Computed values

Formula & Space group & Case & experiment & Theory & Remark & Result \\
\hline
NbFe2 & Fd-3m & on the lattice of LuFe2 & - & PBEsol & - & avg. NN distance r$_{NN}$ 2.621 Å; avg. NN distance at the Nb site (16 neighbors) 2.938 Å \\
Mg2Zn2S3Se & P3m1 & - & - & PBEsol & - & formation energy -1.06 eV/atom \\
CsRb3Na2Li2Te4 & Fmm2 & - & - & PBEsol & - & volume 34.9 Å3/atom \\
TaW$_2$Ga & Ama2 & - & - & r²SCAN & - & crystal density 16.11 g cm⁻³; avg. NN distance r$_{NN}$ 2.588 Å; unit cell dimension a 5.036 Å; b 7.116 Å; lattice constant c 7.112 Å; avg. NN distance at the Ga site (12 neighbors) 2.813 Å \\
Na2ThSb2 & P-3m1 & - & - & HSEsol & doubtful & reciprocal of the direction-averaged inverse hole effective mass 0.312 mₑ \\
SiNH$_6$F & R3m & at 1 GPa & - & MACE-MPA-0+D3(BJ) (machine-learned potential) & - & volume 9.8 Å3/atom \\
YBa2Ag3O6 & P4/mmm & at 16 GPa & - & r2SCAN-L & - & volume 15.0 Å3/atom \\
NiAs-type barium monoxide & P6$_3$/mmc & -2.4% biaxial strain in the (11-20) plane & - & LDA & - & volume 19.1 Å3/atom \\
HfFe4Al8 & I4/mmm & at 5 GPa & - & PBEsol+SOC & - & N(E) within ~0.4 eV of E$_F$ 0.537 states/eV per atom; maximum local spin moment 1.237 μ_B; largest magnitude of the atomic orbital moment μ$_L$ 0.031 μ_B \\
CuAg$_5$Sn$_2$ & Pm & -1.5% uniaxial strain along [001], other dimensions held & - & r²SCAN & - & N(E) within ~0.2 eV of E$_F$ 0.252 states/eV per atom \\
TiCr$_5$Ga$_2$ & P-4m2 & -1.5% uniaxial strain along [100] & - & MS-PBEl & - & N(E) within ~0.2 eV of E$_F$ 0.560 states/eV per atom \\
MgZn$_5$S$_6$ & C222 & -2% uniaxial strain along [001] & - & r²SCAN & - & calculated E$_{gap}$ 2.85 eV \\
C$_4$F$_6$ & R-3m & +1% biaxial strain in the (0001) plane & - & PBEsol+D3(BJ) & - & ΔE vs. the undeformed cell 0.392 meV/atom; average in-plane normal stress (+ tensile, − compressive) 0.499 GPa \\
Sc$_2$PdAl$_4$Ge$_2$ & I4/mmm & - & - & PET-OMat-S (machine-learned potential) & - & lowest optical phonon frequency at Γ (imaginary shown as negative) 74.42 cm-1 \\
NiAg$_2$Mn$_2$O$_6$ & R3 & - & - & SevenNet-0 (machine-learned potential) & without LO-TO splitting & top zone-centre optical mode 560 cm-1 \\
Co$_2$PtTiSi$_2$ & P-4m2 & - & - & PET-OMat-S (machine-learned potential) & - & formation energy -0.30 eV/atom \\
Co2B & I4/mcm & - & net moment = 0.54 μB/atom (at a low temperature, by magnetometry, on a single crystal) & HSE06 & - & magnetic moment 1.00 Bohr magnetons per atom \\
CoPt$_3$GeSi$_3$ & Pm & -0.8% biaxial strain in the (010) plane & - & MACE-MPA-0 (machine-learned potential) & - & volume 14.7 Å3/atom \\
Sc$_2$Cu$_2$Al$_2$InSn & Cmmm & +1.5% biaxial strain in the (100) plane & - & HSE06 & - & N(E) within ~0.2 eV of E$_F$ 0.362 states/eV per atom; ΔE vs. the undeformed cell 4.564 meV/atom; average in-plane normal stress (+ tensile, − compressive) 2.543 GPa \\
Pd$_8$Sn$_3$Pb & Pm & - & - & TASK & - & N(E) within ~0.4 eV of E$_F$ 0.336 states/eV per atom \\
Ni3Mo2Al & P4/mmm & - & - & HSE06 & - & c$_{33}$ 289.8 GPa; c$_{44}$ 147.2 GPa; polycrystalline Poisson's ratio ν (Hill average) 0.319; polycrystalline P-wave velocity 6.365 km s⁻¹; polycrystalline transverse sound velocity 3.283 km s⁻¹; θ$_D$^el 473.3 K \\
Ba$_3$FeSn$_2$O$_9$ & P-3m1 & +1.6% uniaxial strain along [11-20] & - & HSE06 & - & maximum local spin moment 3.824 μ_B \\
ZrFe$_4$Al$_8$ & I4/mmm & at 5 GPa & - & r2SCAN+rVV10 & - & N(E) within ~0.4 eV of E$_F$ 0.424 states/eV per atom; spin polarization near the Fermi level -23.93 %; maximum local spin moment 1.778 μ_B \\
SnSbSe$_2$ & P2$_1$/m & -1% biaxial strain in the (001) plane & - & SevenNet-l3i5 (machine-learned potential) & - & volume 28.4 Å3/atom \\
Mn3Ir & I4/mmm & +2.4% biaxial strain in the (001) plane & - & r²SCAN & doubtful & magnetic moment 0.76 Bohr magnetons per atom \\
Rb2AgTlF6 & C2/m & +1% uniaxial strain along [100] & - & HSE06 & - & unit cell dimension a 11.21 Å; b 6.355 Å; lattice constant c 6.513 Å; crystal density 5.274 g cm⁻³; avg. NN distance r$_{NN}$ 2.330 Å; shortest F–neighbor distance in the first coordination shell 2.170 Å \\
InGaAlSb$_3$ & Cm & -3% uniaxial strain along [001] & - & evGW0@r2SCAN & doubtful: the k-mesh, or the interpolation on it, may be too coarse & calculated E$_{gap}$ 1.10 eV \\
Mn$_5$Fe & Cm & -0.8% biaxial strain in the (100) plane & - & MEAM (force field) & - & ΔE vs. the undeformed cell 0.756 meV/atom; average in-plane normal stress (+ tensile, − compressive) -1.279 GPa \\
Mg$_2$Ga$_2$Te$_2$Se$_3$ & P-3m1 & - & - & optPBE-vdW & without LO-TO splitting & top zone-centre optical mode 287 cm-1 \\
Fe$_2$SbO & Imma & - & - & PBEsol & - & formation energy -0.26 eV/atom \\
Na$_5$CuO$_2$Te & P4/mmm & +2.4% shear strain between [100] and [001] & - & MACE-MPA-0 (machine-learned potential) & - & ΔE vs. the undeformed cell 0.433 meV/atom; σ$_{shear}$ 0.265 GPa \\
ordered LaCd$_{0.5}$Zn$_{0.5}$AsO & P-4m2 & - & - & BEEF-vdW & - & lowest optical phonon frequency at Γ (imaginary shown as negative) 56.51 cm-1 \\